Simulation summary

## rock-salt MgO
derived from the Bethe-Salpeter equation (on r²SCAN's bands, from G0W0's gap), with any spin-orbit correction results
lowest bright exciton energy (incl. any SOC shift): 7.67 eV

## GaLaBaO4 (space group Cmc2_1, no. 36)
HSE06 results
calculated bandgap: 4.54 eV

## thortveitite-type In2Si2O7
r²SCANh results
atomic volume: 11.9 Å³/atom
expt.: volume 11.89 Å³/atom (300 K, diffraction)

## Zn2SiO4-III (space group Pnma, no. 62)
HSE06 results
ΔHf: -2.17 eV per atom
expt.: Zn2SiO4 (willemite, R-3): formation enthalpy -1636.5 kJ/mol (298 K)